When TiAg$_3$ intermetallic (P6$_3$/mmc, #194) ((0001) plane strained biaxially by +2%) is calculated with HSE03 (remark: doubtful), the total energy per atom referenced to zero strain is 7.365 meV/atom and the mean biaxial stress (tension positive) is 3.219 GPa. We ran GGA-PBEsol on ordered Mg$_{0.5}$Zn$_{0.5}$Cl$_2$ (I$\bar{4}$, #82) and found that its static dielectric constant is 4.6. When GaAlBSb$_3$ (Imm2, #44) is calculated with PBEsol+D3(BJ)-ATM (remark: doubtful: the gap is so narrow that the bands may be crossed or inverted), the theoretical direct band gap is 0.019 eV. We ran GGA-PBEsol on ZrMnPt (P4/nmm) (remark: not the ground state) and found that its formation energy is -0.32 eV atom⁻¹. When the lanthanum zinc silver germanide La$_2$ZnAgGe$_2$ (P$\bar{6}$m2, #187) is calculated with GGA-PBEsol, the density of states N(E) averaged over approximately E$_F$ ± 0.2 eV is 0.797 states/eV per atom, the modulus of rigidity (Hill average) is 37.18 GPa, the polycrystalline Young's modulus (Hill) is 95.55 GPa, the c$_{11}$ is 156.7 GPa, the c$_{12}$ is 45.36 GPa and the c$_{13}$ is 61.62 GPa. When NiCu intermetallic (Pmma, #51) (with the lattice vectors of PtCu) is calculated with r2SCAN+rVV10, the net magnetization is 0.29 μB/atom. We ran HSE06+D3(BJ) on Ti$_3$S$_3$Se$_2$Te (R3, #146) and found that its density of states N(E) averaged over approximately E$_F$ ± 0.2 eV is 0.138 states/eV per atom. We ran HSE on the hafnium gallium carbide Hf$_2$GaC (R$\bar{3}$m, #166) and found that its formation energy is -0.84 eV atom⁻¹. When silicon monophosphide (SiP) (R3m, #160) (1 GPa) is calculated with r2SCAN+D3(BJ), the cell volume per atom is 19.7 Å^3/atom. As measured, SiP (Cmc21) at ambient pressure has a volume of 20.64 Å³/atom (293 K, diffraction). We ran rev-vdW-DF2 on ZnGa2STe2Se (P1) (+1.6% biaxial strain in the (100) plane) and found that its total energy per atom referenced to zero strain is 3.222 meV/atom and its mean biaxial stress (tension positive) is 1.010 GPa. We ran GGA-PBEsol on MgNaAgSnS4 (I-4) (+2.4% uniaxial strain along [001]) and found that its cell volume per atom is 24.5 Å^3/atom. We ran B3LYP on Zn$_3$SSe$_2$ (I$\bar{4}$m2, #119) ((001) plane strained biaxially by +1.6%) and found that its theoretical direct band gap is 2.797 eV. When GaSb$_3$Se$_4$Te$_2$ (R3m, #160) ((0001) plane strained biaxially by +1.6%) is calculated with HSE, the theoretical bandgap energy is 0.28 eV. When ZrPdGa intermetallic (P$\bar{6}$m2, #187) is calculated with GGA-PBEsol (remark: doubtful), the density of states N(E) averaged over approximately E$_F$ ± 0.2 eV is 0.585 states/eV per atom. We ran PET-OMat-S+D3(BJ) (machine-learned potential) on the hafnium zirconium tin selenide Hf$_2$ZrSnSe$_8$ (P3m1, #156) and found that its bulk modulus B$_0$ is 39 GPa. We ran HSE12s on Zr$_2$Fe intermetallic (Cmcm, #63) (remark: doubtful: it relaxed to a cell whose proportions differ from the given one's by over 8%) and found that its net magnetization is 0.91 μB/atom. When ikunolite (Bi4S3) (R-3m) is calculated with GGA-PBEsol, the D$_{calc}$ is 8.081 g/cm³, the nearest-neighbor distance averaged over all atoms is 2.868 Å, the unit cell dimension a is 4.156 Å, the cell length c is 38.42 Å and the avg. 1NN shell distance (S site) is 2.865 Å. Experimentally, it has a density of 7.97 g/cm³ (ikunolite, natural mineral, about 8% of S replaced by Se, X-ray cell) and a = 4.15, c = 39.19 Å (ikunolite, natural mineral, about 8% of S replaced by Se). We ran r²SCAN on lanthanum tungsten nitride (LaWN$_3$) (Cmcm, #63) and found that its average high-frequency dielectric constant is 7.476 and its directionally averaged long-wavelength refractive index is 2.734. When the manganese nickel oxide MnNiO$_2$ (Cmmm, #65) is calculated with GGA-PBEsol, the unit cell dimension a is 6.021 Å, the cell length b is 8.338 Å, the cell length c is 2.995 Å, the D$_{calc}$ is 6.434 g/cm³, the nearest-neighbor distance averaged over all atoms is 2.052 Å and the shortest Ni–X distance (X in the first shell) is 2.017 Å. When caesium tellurate (Cs$_2$TeO$_4$) (I4/mmm, #139) is calculated with r²SCAN, the formation energy is -1.44 eV atom⁻¹. We ran WC on the potassium magnesium antimonide KMg$_4$Sb$_3$ (R$\bar{3}$m, #166) and found that its formation energy is -0.47 eV atom⁻¹. We ran GGA-PBEsol on the lead zinc selenide PbZnSe$_2$ (Cm, #8) and found that its cell volume per atom is 28.0 Å^3/atom. When Zn$_6$Te$_5$S (Cm, #8) is calculated with HSE06+D3(BJ), the formation energy is -0.48 eV atom⁻¹. We ran GGA-PBEsol on AlIn$_2$BNP$_3$ (Cm, #8) and found that its modulus of rigidity (Hill average) is 43.82 GPa, its polycrystalline Young's modulus (Hill) is 113.0 GPa, its highest zone-center phonon frequency of the computed cell is 850.0 1/cm, its energy of mixing ΔE$_{mix}$ (reference states: Al$_3$BNP$_3$ and In$_3$BNP$_3$, both in space group Cm) is -44.25 meV/atom, its polycrystalline Poisson's ratio ν (Hill average) is 0.290 and its polycrystalline P-wave velocity is 5.802 km s⁻¹. We ran HSE on Ta$_2$CuAgAl$_2$ intermetallic (C2/m, #12) and found that its theoretical bandgap energy is 0.00 eV. We ran MACE-MPA-0 (machine-learned potential) on the lanthanum lutetium silver oxide LaLuAg$_2$O$_2$ (Imma, #74) and found that its cell volume per atom is 19.5 Å^3/atom. When LaCu$_2$Ga$_3$ intermetallic (P6/mmm, #191) ((10$\bar{1}$0) plane strained biaxially by +1.6%) is calculated with PET-OMat-S (machine-learned potential), the lowest q = 0 optical phonon frequency ν$_{opt}$ (minus sign if imaginary) is 65.83 1/cm. We ran TM on chalcopyrite magnesium silicon arsenide and found that its theoretical direct band gap is 1.127 eV. Experiment gives it a band gap of 1.83 eV. We ran r²SCAN on NbRuSb half-Heusler ((001) plane strained biaxially by -2.4%) and found that its D$_{calc}$ is 9.187 g/cm³, its nearest-neighbor distance averaged over all atoms is 2.648 Å, its shortest Ru–X distance (X in the first shell) is 2.648 Å, its longest Ru–X distance (X = first-shell neighbor) is 2.648 Å and its strain along the (001) plane normal is 2.413 %. When Sc4AsSb2Bi (P2/m) (-3.6% biaxial strain in the (001) plane) is calculated with PET-OMAD-S (machine-learned potential), the total energy per atom referenced to zero strain is 18.81 meV/atom and the mean biaxial stress (tension positive) is -3.630 GPa. We ran HSE on the cesium potassium lanthanum iodide CsK$_2$LaI$_6$ (R3, #146) and found that its highest zone-center phonon frequency of the computed cell is 131.5 1/cm. We ran GGA-PBEsol on Hf2MoCu (Fm-3m) (on the lattice of Hf2MoPd) and found that its theoretical bandgap energy is 0.00 eV.